Calculated properties

tetragonal Pb5SSe3Te (space group I4mm), (100) slab, 8.7 Å thin film
functional: PET-OMat-S (machine-learned potential)
surface formation energy: 0.19 J/m^2

tetragonal ZrSiTe (space group P4/nmm)
functional: rev-vdW-DF2
atomic volume: 21.8 Å³ per atom
observed: volume = 21.66 Å³/atom (295 K, diffraction)

orthorhombic WPt2 (space group Cmcm), (001) slab, 6.8 Å thin film
functional: EAM (force field)
surface formation energy: 2.05 J/m^2

orthorhombic Cu2GeTe3 (space group Imm2), substitutional cadmium impurity at the copper site, with 10% cadmium
functional: LDA
average DOS within approximately ±0.4 eV of the Fermi level: 0.271 states/eV per atom

orthorhombic ordered In0.5Al0.5P (space group Pmm2), neutral missing phosphorus atom (site 3 of 6), supercell of 24 atoms
functional: HSE06
calculated largest energy gap near the Fermi level: 0.977 eV
calculated highest occupied to lowest unoccupied eigenvalue gap: 0.000 eV
observed: In0.5Al0.5P (alloy, F-43m): smallest direct gap = 2.61 eV (film, 6e+17 carriers per cm³, p-type cladding layer in laser structure, photoreflectance)

BaSrIr4CuSb3 (space group I212121)
functional: TM
average DOS within approximately ±0.4 eV of the Fermi level: 0.561 states/eV per atom

trigonal Mn2FeC6N6 (space group P-31m), neutral missing manganese atom, 30-atom simulation cell, with respect to the elemental phases
functional: HSE06
remark: doubtful: it includes the strain energy of another functional's geometry
formation enthalpy: 4.93 eV

tetragonal Ta4NiAl (space group P4/mcc), substitutional germanium impurity at the aluminum site, 1 out of 4
functional: r²SCAN
average DOS within approximately ±0.4 eV of the Fermi level: 0.666 states/eV per atom

monoclinic Ba2C2Cl (space group C2/c)
functional: TM
formation enthalpy: -0.91 eV/atom

orthorhombic Ti4NiAl7 (space group Immm), (001) slab, 18.0 Å thin film
functional: HSEsol
WF: 4.34 eV

RhGaSe3, substitutional tin impurity at the gallium site in a sheet, 1 out of 4
functional: vdW-DF2
WF: 5.10 eV

tetragonal MoGeSi (space group P4/nmm), (101) slab, 12.4 Å thin film
functional: PBEsol
average DOS within approximately ±0.2 eV of the Fermi level: 0.390 states/eV per atom

triclinic Ca2Zn2As3 (space group P-1), neutral missing calcium atom (6-fold site), supercell of 28 atoms
functional: r²SCAN
avg. 1NN radial relaxation around the defect (+ outward, − inward): -0.003 Å
largest atomic shift in the host crystal: 0.159 Å

rhombohedral Ga4AlP2Sb3 (space group R3m), substitutional cadmium impurity at the gallium site (site 3 of 4), 1 out of 16
functional: optB86b-vdW
remark: doubtful: it includes the strain energy of another functional's geometry
energy of substitution: 0.32 eV

tetragonal RbAgC2 (space group P4/mmm), (110) slab, 12.6 Å thin film
functional: PBEsol
surface formation energy: 0.14 J/m^2

hexagonal Nb2RhAl3 (space group P6_3/mmc), (10-10) slab, 13.5 Å thin film
functional: r²SCAN
surface formation energy: 1.99 J/m^2

monoclinic ordered Ti2In0.5Ga0.5 (space group C2/m), (100) slab, 13.5 Å thin film
functional: r²SCAN+SOC
average DOS within approximately ±0.2 eV of the Fermi level: 1.191 states/eV per atom

hexagonal WCoGe (space group P-62m), (10-10) slab, 5.2 Å thin film
functional: r²SCAN+rVV10
average DOS within approximately ±0.2 eV of the Fermi level: 0.521 states/eV per atom
spin polarization around the Fermi energy: 45.78 %
largest atomic spin magnetic moment: 1.730 μ_B

triclinic RhSi3As2 (space group P1), substitutional iron impurity at the rhodium site (site 2 of 2), 1 out of 6
functional: r²SCAN+rVV10
total magnetic moment per cell: 1 μ_B
largest atomic spin magnetic moment: 1.304 μ_B

monoclinic Ta2Nb2Ru (space group C2/m)
functional: HISS
average DOS within approximately ±0.4 eV of the Fermi level: 0.463 states/eV per atom

tetragonal TaNb2MoCo12 (space group I4mm), neutral molybdenum-on-niobium antisite (site 1 of 2), 32-atom simulation cell, with respect to the elemental phases
functional: r²SCAN+rVV10
formation enthalpy: 0.75 eV

triclinic AgCu3In (space group P-1), neutral copper-on-indium antisite, supercell of 30 atoms
functional: HSE06
average DOS within approximately ±0.4 eV of the Fermi level: 0.236 states/eV per atom

cubic TiMoCoAl (space group F-43m)
functional: OFR2
average DOS within approximately ±0.4 eV of the Fermi level: 0.870 states/eV per atom
spin polarization around the Fermi energy: -6.31 %
largest atomic spin magnetic moment: 1.559 μ_B

trigonal Ca3ZnAl3Sn2 (space group P31m), substitutional indium impurity at the tin site, 1 out of 12
functional: HSE06
average DOS within approximately ±0.4 eV of the Fermi level: 0.289 states/eV per atom